W₂LaRbO₈ (C2/m, monoclinic), P dopant on an O site (site 4 of 5), 1 in 16 by DFT-HSE06 -> theoretical width of the largest electronic gap close to EF 1.435 eV, theoretical HOMO-LUMO gap 1.435 eV, net spin magnetization integrated over the cell 1 Bohr magnetons
ordered InP₀.₁₂₅As₀.₈₇₅ (Amm2, orthorhombic), Ga dopant on an In site (site 3 of 5), 1 in 16 by DFT-r2SCAN -> theoretical width of the largest electronic gap close to EF 0.213 eV, theoretical HOMO-LUMO gap 0.213 eV
orthorhombic perovskite NbKO₃ by HSEsol -> theoretical width of the largest electronic gap close to EF 3.372 eV, theoretical HOMO-LUMO gap 3.372 eV
fergusonite NbLaO₄, Gd dopant on a La site, 1 in 4 by DFT-HSE06 -> theoretical width of the largest electronic gap close to EF 5.127 eV, theoretical HOMO-LUMO gap 5.127 eV, net spin magnetization integrated over the cell 7 Bohr magnetons, largest local spin magnetic moment μ_spin 6.948 Bohr magnetons [experiment: undoped NbLaO4 (monoclinic fergusonite, C2/c): band gap = 4.35 eV (powder, UV-vis diffuse reflectance)]
Al₂In₅As₇ (I4̄m2, tetragonal) by DFT-HSE06 -> theoretical width of the largest electronic gap close to EF 0.931 eV, theoretical HOMO-LUMO gap 0.931 eV
Cd₅MgS₂Te₄ (P1, triclinic), In dopant on a Cd site (site 4 of 5), 1 in 10 by r2SCAN+D3(BJ)-ATM -> theoretical width of the largest electronic gap close to EF 0.595 eV, theoretical HOMO-LUMO gap 0.000 eV
TiO2-II (Pbcn), Ag substituting for Ti, 1 in 8 by DSH -> theoretical width of the largest electronic gap close to EF 1.884 eV, theoretical HOMO-LUMO gap 1.723 eV, net spin magnetization integrated over the cell 1 Bohr magnetons, largest local spin magnetic moment μ_spin 0.371 Bohr magnetons [experiment: TiO2 (Pbcn): band gap = 3.18 eV (powder, nanostructure, valence-loss EELS and UV-VIS diffuse reflectance)]
Ga₆InSb₇ (Cm, monoclinic), neutral In on the Ga site (site 5 of 6), 42-atom cell by HSE12 -> theoretical width of the largest electronic gap close to EF 0.727 eV, theoretical HOMO-LUMO gap 0.727 eV
TlAsTe₂ (R3m, rhombohedral), neutral As on the Te site (site 1 of 2), 28-atom cell by DFT-HSE06 -> theoretical width of the largest electronic gap close to EF 0.624 eV, theoretical HOMO-LUMO gap 0.000 eV [experiment: undoped TlAsTe2 (amorphous): optical gap = 0.62 eV (300 K)]
α-CuP₂O₄H₄, Si dopant on a P site, 12.5% Si by PBEsol+D3(BJ)+U -> theoretical width of the largest electronic gap close to EF 2.552 eV, theoretical HOMO-LUMO gap 0.393 eV
Al₃Ga₂BAs₆ (Cm, monoclinic), neutral B-site vacancy, 72-atom cell by DFT (LDA) -> theoretical width of the largest electronic gap close to EF 0.590 eV, theoretical HOMO-LUMO gap 0.000 eV
CuK₂P (Cmcm, orthorhombic) by DD-RSH-CAM -> theoretical width of the largest electronic gap close to EF 2.518 eV, theoretical HOMO-LUMO gap 2.518 eV
Al₂Ga₄InN₇ (Cm, monoclinic), neutral N-site vacancy (site 3 of 7), 42-atom cell by DFT-HSE06 (remark: doubtful) -> theoretical width of the largest electronic gap close to EF 1.562 eV, net spin magnetization integrated over the cell 0.500 Bohr magnetons, largest local spin magnetic moment μ_spin 0.074 Bohr magnetons
inverse spinel TiMg₂O₄ (Imma, orthorhombic) by B3LYP -> theoretical width of the largest electronic gap close to EF 4.619 eV, theoretical HOMO-LUMO gap 4.619 eV
AgF (P6₃/mmc, hexagonal), Mg dopant on an Ag site, 1 in 18 by DFT-HSE06 -> theoretical width of the largest electronic gap close to EF 1.383 eV, theoretical HOMO-LUMO gap 0.000 eV [experiment: undoped AgF (Fm-3m): band gap = 2.8 eV (4.8 K)]
SnTlBr₃ (R3c, rhombohedral) by DFT-HSE06 -> theoretical width of the largest electronic gap close to EF 1.923 eV, theoretical HOMO-LUMO gap 1.923 eV